DFT results

We ran r²SCAN on ordered Ta0.5Nb0.5P [Imm2, #44] ((001) biaxial strain, ε = +0.5%) and found that its theoretical energy band gap is 0.00 eV. When MoRu [P4/mmm, #123] is calculated with GGA-PBEsol, the density of states within about 0.2 eV of the Fermi energy is 1.042 states/eV per atom, the ⟨vF⟩ is 6.120 10⁵ m/s, the arithmetic mean of the Voigt and Reuss shear moduli is 134.0 GPa, the modulus of elasticity (Hill average) is 350.9 GPa, the C11 is 543.3 GPa and the C12 is 127.7 GPa. We ran DFT-LDA on SnPtS4 [P-3m1] (+2% biaxial strain in the (0001) plane, other dimensions held) (remark: doubtful) and found that its harmonic mean of the directional hole effective masses is 1.357 m0. When ordered Sn0.1Si0.4Ge0.5 [Cm, #8] (ε_[001] = +1.6%, uniaxial) is calculated with GGA-PBEsol, the strain-induced change in total energy is 2.547 meV atom⁻¹ and the σ (uniaxial, tension positive) is 2.292 GPa. When ordered WS0.5Se1.5 [P3m1, #156] is calculated with HSE, the theoretical Eg^dir is 1.766 eV. When C2MoReSe2 [P2/m, #10] is calculated with GGA-PBE, the volume is 16.0 Å³ per atom. When bismuth-II is calculated with DFT-LDA, the density of states within about 0.4 eV of the Fermi energy is 0.533 states/eV per atom. We ran GGA-PBEsol on hcp scandium and found that its wavenumber of the lowest-lying optical phonon at the Brillouin zone centre (negative if imaginary) is 135.6 cm⁻¹. We ran HSEsol on Cl6Cs2NaSb [P4/mmm, #123] (P4/mmm chemical order, 33% hetero-pairs) and found that its theoretical energy band gap is 1.07 eV. When TiV2 [Fd-3m] (-0.75% uniaxial strain along [111]) is calculated with MS2, the density of states within about 0.2 eV of the Fermi energy is 2.700 states/eV per atom. When Cr4AlN3 [P63/mmc] is calculated with PET-OMat-S (machine-learned potential), the arithmetic mean of the Voigt and Reuss shear moduli is 81.96 GPa, the modulus of elasticity (Hill average) is 216.2 GPa, the C11 is 271.0 GPa, the C12 is 133.4 GPa, the C13 is 170.5 GPa and the C33 is 321.6 GPa. When O3RuTi [R3c, #161] is calculated with r²SCAN, the lattice parameter along the a axis is 4.881 angstrom, the length of lattice vector c is 14.94 angstrom, the ρ is 6.367 g/cm³, the mean distance to the closest neighbouring atom is 1.962 angstrom and the shortest distance between ruthenium and a neighbouring atom is 2.053 angstrom. When Ge4HfN8Si [C2/m, #12] (ε_[001] = -1.5%, uniaxial) is calculated with GGA-PBE, the harmonic mean of the directional hole effective masses is 0.477 m0. We ran r²SCAN on Ni [Fm-3m] and found that its volume is 10.5 Å³ per atom. In the lab, it shows a volume of 10.94 Å³/atom (293 K, diffraction). When Ba2O6PbTi [Fm-3m, #225] is calculated with GGA-PBEsol, the εs is 44.9. We ran PBE+U on Fe2Ir2O9Zn2 [P-3c1, #165] and found that its volume is 10.8 Å³ per atom.